Calculated properties

PBEsol+DMFT run on 3R-NbSe2, Ta_Nb, x_Ta = 14.3% finished: largest long-lived d-shell local moment in the paramagnetic state = 0.275 Bohr magnetons, max. instantaneous d moment = 1.713 Bohr magnetons
HSE12s run on IrCo4Al5 (P4/mmm), (101) surface, 11.2 Å film finished: max. atomic spin moment ms = 1.985 Bohr magnetons
r2SCAN run on AlLaPd4 (Cmmm), La_i^{×}, 36-atom supercell finished: D(E) averaged from about 0.4 eV below to about 0.4 eV above EF = 0.428 states/eV per atom
HISS run on OZn (R3m), (11-20) facet, film 8.1 angstroms in thickness finished: electron affinity (EA) = 3.66 eV; vs experiment: OZn (P63mc): electron affinity = 4.38 eV ((11-20) face)
PBEsol run on AgCu2Ni (R3m), (11-20) facet, film 3.9 angstroms in thickness finished: mean nearest-neighbour (NN) spacing = 2.428 angstrom, extent of the slab's atomic coordinates along the surface normal = 3.005 angstrom, minimum distance between any two atoms = 2.195 angstrom
PET-OMat-S (machine-learned potential) run on Nb3W4Mo (P4/mmm), neutral W-on-Nb antisite (site 1 of 2), 32-atom cell, from the pure elements finished: defect formation enthalpy ΔHf = -0.15 eV
AM05 run on Cr3Ta4 (Cmmm), W_Ta (15-fold site), 1/16 substitution (remark: doubtful: it includes the strain energy of another functional's geometry) finished: ΔE_sub = 0.42 eV
HSE06 run on CdO3Zn2 (Cc), (010) facet, film 5.0 angstroms in thickness finished: γ_surf = 0.93 J/m²
PET-MAD-S 1.6 (machine-learned potential) run on Bi3SSc6Te2 (C2/m) finished: mean atomic volume = 24.8 Å³/atom
PBEsol run on Ag3Pt (Pm-3m), Ga_Ag, 1/24 substitution finished: ΔE_sub = -1.35 eV
r2SCAN+D3(BJ)-ATM run on Ca4AuZn (P4/mmm), (101) surface, 10.5 Å film finished: γ_surf = 0.95 J/m²
r2SCAN run on AgCu3Ni (R3m), (11-20) facet, film 7.8 angstroms in thickness finished: mean nearest-neighbour (NN) spacing = 2.448 angstrom, extent of the slab's atomic coordinates along the surface normal = 7.236 angstrom, minimum distance between any two atoms = 2.338 angstrom
PBEsol run on CaHfLa2O6 (P2_1/c), (010) facet, film 6.0 angstroms in thickness finished: electron affinity (EA) = 1.99 eV
HSE06 run on GaRh3Sc2 (P-3m1), Va_Sc^{×} (site 1 of 3), 36-atom supercell finished: D(E) averaged from about 0.4 eV below to about 0.4 eV above EF = 0.245 states/eV per atom
PBEsol run on Ge6S3Se2Te (P1) finished: mean atomic volume = 21.5 Å³/atom
HSE06 run on Zr2Ge (P31m), neutral Zr vacancy (11-fold site), 27-atom cell finished: D(E) averaged from about 0.4 eV below to about 0.4 eV above EF = 0.560 states/eV per atom